Crystal; Symmetry; Theory; Result; measured
ScSI; #59; HSEsol; volume 30 A^3/atom; -
Fe7C3; Pnma; r2SCAN+D3; volume 9 A^3/atom; volume 9.31 Å³/atom (diffraction)
neodymium orthovanadate; #141; PBE; formation energy from the elements -3.0 eV per atom; -
Tl6SI4; #128; PBE; "a 9.563 Å; c-axis lattice parameter 9.949 Å"; a = 9.176, c = 9.588 Å (293 K, diffraction)